DFT results

At the DFT (r2SCAN) level, W2Ti3C4N (R-3m) shows a bulk modulus K of 324 GPa. At the DFT (r2SCAN) level, WTaInTlO6 (Imma) shows an atomic volume of 15 A^3/atom. According to hybrid DFT (HSE06), wolframite-type TaGaO4 has a calculated band gap of 5.2 eV. In experiments on it, the band gap is 4.61 eV (powder, diffuse reflectance). At the DFT (r2SCAN) level, RuOF2 (Cc) shows an enthalpy of formation of -1.7 eV per atom. At the DFT (r2SCAN) level, WAs6O12 (R-3) shows a calculated smallest direct gap of 2.66 eV. According to DFT (r2SCAN), the (010) N6H24Tl3Mg8RuF27 surface (P1) (remark: perhaps lowered by a distortion) has a surface energy γ of 0.7 J/m2. According to DFT-PBEsol, the (21-31) surface of La3Mg3Ni2Ag (P-62m) (no spin) has a surface energy γ of 1.0 J/m2. At the hybrid DFT (HSE06) level, La2NiPtO6 (P21/c) shows an enthalpy of formation of -2.3 eV per atom.